{"formula": "At2Pb", "sg": "R-3m", "case": "two-dimensional structure, 1 layer thick", "xc": "HISS+SOC", "calculated min. direct gap [eV]": 1.627}
{"formula": "AtBrMg", "sg": "C2/m", "case": "two-dimensional structure, 2-layer", "xc": "GGA-PBEsol", "calculated min. direct gap [eV]": 2.749}
{"formula": "BaSrTe2", "sg": "P4/mmm", "xc": "MS0", "calculated min. direct gap [eV]": 2.178}
{"formula": "Al2KNbO6", "sg": "C2/c", "case": "(0 0 1) face, 8.5 Å thick film", "xc": "HISS+SOC", "calculated min. direct gap [eV]": 5.079}
{"formula": "BaCaP2Zn", "sg": "Cmc21", "case": "(1 0 0) face, 4.2 Å thick film", "xc": "HSE12s+SOC", "calculated min. direct gap [eV]": 1.440}
{"formula": "MgSeO3", "sg": "Pnma", "case": "(100) surface, 8.8 Å film", "xc": "HSE06 hybrid DFT", "calculated min. direct gap [eV]": 4.831}
{"formula": "InSiTe3", "sg": "P-31m", "xc": "HSE06+D3", "calculated min. direct gap [eV]": 1.321, "reciprocal of the direction-averaged inverse hole effective mass [mₑ]": 0.386}
{"formula": "GeO4Ti", "sg": "I-4m2", "case": "(1 0 0) face, 5.6 Å thick film", "xc": "DFT-LDA", "calculated min. direct gap [eV]": 2.345}
{"formula": "Al2AsP", "sg": "I-42d", "case": "(1 1 0) face, 3.9 Å thick film", "xc": "HISS", "calculated min. direct gap [eV]": 3.231}
{"formula": "BiGaO3", "sg": "Pcca", "case": "(001) surface, 14.9 Å film", "xc": "HISS", "calculated min. direct gap [eV]": 3.548}
{"formula": "BiInTe2", "sg": "R3m", "case": "(11-20) face, 13.1 Å thick film", "xc": "TASK", "calculated min. direct gap [eV]": 1.235}
{"formula": "Ba2Ir3O8", "sg": "C2/m", "case": "(110) surface, 11.1 Å film", "xc": "HSE06 hybrid DFT", "calculated min. direct gap [eV]": 0.531}
{"formula": "FeSSe", "sg": "P213", "case": "(0 0 1) face, 13.8 Å thick film", "xc": "TASK", "remark": "doubtful: the result may owe much to the strain of another method's geometry", "calculated min. direct gap [eV]": 1.171}
{"formula": "BiCsHIn", "sg": "P3m1", "xc": "HSE06 hybrid DFT", "calculated min. direct gap [eV]": 0.424}
{"formula": "Pb2SeTe", "sg": "I41/amd", "case": "(0 0 1) face, 9.4 Å thick film", "xc": "r2SCAN meta-GGA", "calculated min. direct gap [eV]": 0.637, "measured": "bulk PbSe0.5Te0.5 (alloy, Fm-3m): band gap 0.3 eV (300 K, optical gap)"}
{"formula": "Ca2N3Nb", "sg": "C2/c", "case": "(1 1 0) face, 10.8 Å thick film", "xc": "GGA-PBEsol", "calculated min. direct gap [eV]": 1.207}